LaRhGe (P2₁/c) by r2SCAN → net magnetic moment μ 0.0 μ_B/atom
kappa-Zr₉Mo₄B(101̄0) surface by r2SCAN (remark: on the first side of (10−10), next to Zr) → Ea(NH₃* dissociation, r2SCAN) 0.49 eV, transition-state energy ETS for dissociative adsorption of NH₃ (r²SCAN) -0.618 eV
B2 RuGa by r2SCAN → theoretical density 10.52 g/cm³, formation energy with respect to competing phases 7 meV/atom, crystal binding energy relative to isolated atoms 4.88 eV/atom, electronic density of states at the Fermi level N(EF) 0.88 per eV per atom
NaMg₄P₃ (P4/mmm) by HSE06 → calculated energy gap 1.4 eV
monoclinic Sr₂ScSbO₆ by HSE06 → calculated min. direct gap 5.71 eV, calculated band gap with SOC 5.71 eV
TiNiSi-type YPdAl(100) surface by r2SCAN → surface energy γ 1.5 J/m²
tetragonal PbTiO3 (P4mm) by PBEsol → formation energy -2.4 eV/atom; vs observed: formation enthalpy -1195 kJ/mol (298 K)
ZnBeSi2N4 (I-4) by HSE06+D3 → calculated min. direct gap 4.98 eV, theoretical density 4.28 g/cm³, formation energy with respect to competing phases 57 meV/atom
CaZrMn4Si4 (P4/mmm), (001) surface by r2SCAN → WF 2.2 eV
CoZr2O5 (Cmcm) by r²SCAN+U → formation energy -3.1 eV/atom
Hg₃BeS₄ (I4̄2m) by r2SCAN → formation energy -0.4 eV/atom
MnFe₃Si₄(101̄1) surface (R3) by r2SCAN → surface energy γ 1.9 J/m²
Mg₄TiN₄ (P1̄) by HSE06 → net magnetic moment μ 0.0 μ_B/atom
WFe₁₅P₆₄ (P1) by r²SCANh → formation energy -0.2 eV/atom
CsBiHgTe₃(010) surface (Cmcm) by band alignment in G0W0 (on r²SCAN's bands) (remark: about 1.6 eV more on a face of like energy) → E_vac − E_VBM at the G0W0 level 3.79 eV, EA (G0W0) 2.57 eV, depth of the G₀W₀ valence band maximum below the water oxidation level at pH 7 -1.47 eV
Mn₆AlSi(100) surface (P4/mmm) by BEEF-vdW, on RPBE's structures → energy of adsorption Ead of oxygen at the BEEF-vdW level -1.91 eV
Ca₃Pd₂(101̄1) surface (R3̄) by r²SCAN+rVV10 → surface energy γ 0.8 J/m²
Sr(NO₃)₂ (Pa3̄) by r2SCAN → r2SCAN-calculated ε_inf 2.47; vs observed: electronic permittivity 2.46
Ca₁₆TiGe₁₅O₄₈ (P1̄) by r²SCANh → mean atomic volume 10 Å³ per atom
SrPdGa₃ (Cmcm), face: (0 1 0) by a learned potential, on slabs that it relaxed and DFT didn't → ⟨γ⟩_Wulff (MLIP-relaxed slabs, not DFT-relaxed) 1.12 J/m², surface area share of the dominant form in the equilibrium morphology (slabs relaxed by ML potential, not DFT) 23 %, equilibrium morphology flatness from MLFF-optimised slabs without DFT re-optimisation 1.008, elongation of the Wulff polyhedron based on surface slabs relaxed by a machine-learned force field instead of DFT 1, sphericity Ψ of the Wulff construction from slabs optimized with a machine-learned interatomic potential and not with DFT 0.97, proportion of the equilibrium habit covered by {010} faces, based on MLP-relaxed slabs without DFT re-relaxation 2 %
LiSc₂Os(110) surface (Fm3̄m) by r²SCAN+rVV10 → surface energy γ 1.8 J/m²
CuGePS (Pca21) by r2SCAN → modulus of rigidity 47 GPa, Young's modulus of elasticity 118 GPa
MnRh₁₆Pt₇ (Cm) by r2SCAN → bulk modulus K 268 GPa
GdBiS₃ (R3c) by r2SCAN (remark: the magnetic order is undecided) → maximum on-site magnetic moment 6.96 μ_B, spontaneous magnetization 0.00 T, energy of the lowest non-ferromagnetic order relative to the ferromagnetic state 0.0 meV per magnetic atom
Ca3Pd4Si4 (Immm) by r2SCAN → mean atomic volume 19 Å³ per atom
CsNbN₂ (Pbca) by HSE06 → calculated energy gap 2.7 eV
RhInSb (Aem2) by r²SCAN+rVV10 → formation energy -0.4 eV/atom
Fe5Si3 (P63/mcm), (10-11) surface by r2SCAN → WF 4.5 eV
Zr₃Al₂N(221) surface (P4₁32) by r2SCAN → DFT-r2SCAN adsorption energy of atomic hydrogen -1.308 eV
ThGa₂(110) surface (I4₁/amd) by PBEsol → WF 3.9 eV
spinel Cu₂GeO₄ (I4₁/amd) by HSE06 → maximum on-site magnetic moment 0.75 μ_B, spontaneous magnetization 0.00 T, energy of the lowest non-ferromagnetic order relative to the ferromagnetic state -8 meV per magnetic atom; vs observed: ordered moment 0.89 μB (for Cu, 2 K, neutron powder diffraction)
Y₂MoO₅ (Pnma) by HSE06 → calculated energy gap 2.6 eV